DFT results

Ga4AlAs3N2 (C2) | DFT-PBEsol | calculated band gap: 0.4 eV
orthorhombic CsK2H2F (Immm) | mTASK | calculated band gap: 7.4 eV
LiCa2PSe (P4/mmm), -4.5% biaxial strain in the (001) plane, other dimensions held | LAK | calculated band gap: 2.0 eV
Ga2AlNP2 (Imm2), at 4 GPa | r2SCANh | calculated band gap: 1.3 eV
trigonal Ni-Au-In compound NiAuIn2 (P-3m1) | OFR2 | calculated band gap: 0.0 eV
TiNb2Ta2N5 (P3m1), on the lattice of TiNb2Mo2N5 | hybrid DFT (HSE06) | calculated band gap: 0.0 eV
Na2MgSnBr6 (R3) | revM11 | calculated band gap: 8.5 eV
rhombohedral tungsten ditelluride (WTe2) (R3m) | r2SCAN+rVV10 | calculated band gap: 1.1 eV; vs experiment: WTe2 (1T' monolayer, Pmn21): band gap = 0.06 eV (monolayer, film, doped, ARPES)
trigonal silver dicyanamide, [0001]–[11-20] shear strain: +2.25% | hybrid DFT (HSE06) | calculated band gap: 4.5 eV
trigonal Ga2Al2N3P (P3m1), ε_biax = -0.8% in the (0001) plane | DFT (LDA) | calculated band gap: 0.0 eV
trigonal ordered GaP0.5Sb0.5 (P3m1), uniaxial [1-100] strain of -1% | DFT (r2SCAN) | calculated band gap: 0.0 eV
orthorhombic Ca-La-Zn compound CaLaZn4 (Imm2) | DFT (r2SCAN) | calculated band gap: 0.0 eV
cubic Ta-Zr-Mn compound TaZrMn4 (F-43m), at the lattice parameters of HfZrMn4 | DFT (r2SCAN) | calculated band gap: 0.0 eV
trigonal PGaSO6 (P312) | DFT (LDA) | calculated band gap: 1.0 eV
orthorhombic Ti-Mo-Al compound TiMoAl2 (Imm2) | BEEF-vdW | calculated band gap: 0.0 eV
trigonal cesium potassium lead fluoride (CsKPbF6) (P3m1), -3% biaxial (0001) strain at constant perpendicular cell length | DD-RSH-CAM | calculated band gap: 9.0 eV